Simulation summary

Compound & Space group & System & Method & Calculated minimum direct band gap [eV] & observed \\
\hline
monoclinic Mg$_{2}$CdZnO$_{4}$ & #6 & -1.6% biaxial strain in the (001) plane & HSE06@PBE & 2.688 & - \\
monoclinic MgSnSi$_{2}$O$_{7}$ & #5 & +3.38% shear strain between [001] and [010] & HSE06@PBE & 5.077 & - \\
TiWO5 & I4mm & at 9 GPa & hybrid DFT (HSE06) & 2.185 & - \\
cubic lead hafnate & - & started as Pm-3m & rSCAN & 2.917 & PbHfO3 (perovskite, Pbam): band gap 3.4 eV (optical measurement) \\
rhombohedral boron phosphide (BP) & #166 & - & DFT (LDA) & 2.383 & BP (F-43m): smallest direct gap 4.25 eV (film, photo- and electroreflectance) \\
rhombohedral yttrium orthoaluminate (YAlO$_{3}$) & #155 & - & PBE0 & 6.641 & - \\
trigonal WMoS$_{2}$Te$_{2}$ & #156 & -1.6% uniaxial strain along [1-100] & HSE06@PBE & 1.927 & - \\
monoclinic Ge$_{4}$SSe$_{3}$ & #6 & -1.6% biaxial strain in the (001) plane & HSE06@PBE & 1.311 & - \\
HfGeO4 & P-421m & - & PBE0 & 4.799 & - \\
monoclinic Al$_{2}$B$_{3}$N$_{3}$P$_{2}$ & #8 & at 5 GPa & HSE06@PBE & 2.349 & - \\
CdSnO3 & Pnma & +1.5% uniaxial strain along [010] & HSE06@PBE & 2.434 & unstrained CdSnO3 (Pnma): band gap 3.0 eV (powder) \\
Cs3Bi & Fm-3m & at 2 GPa & rSCAN & 1.398 & - \\
monoclinic SnGeSi$_{6}$O$_{16}$ & #5 & +1% biaxial strain in the (010) plane & LAK & 4.623 & - \\
trigonal CsRbI$_{2}$ & #164 & - & B3PW91 & 5.290 & - \\
AlTaO4 & P-4m2 & - & HSE06@PBE & 5.099 & - \\
trigonal In$_{3}$Al$_{5}$N$_{8}$ & #156 & +1.5% uniaxial strain along [0001] & DFT (PBEsol) & 0.301 & - \\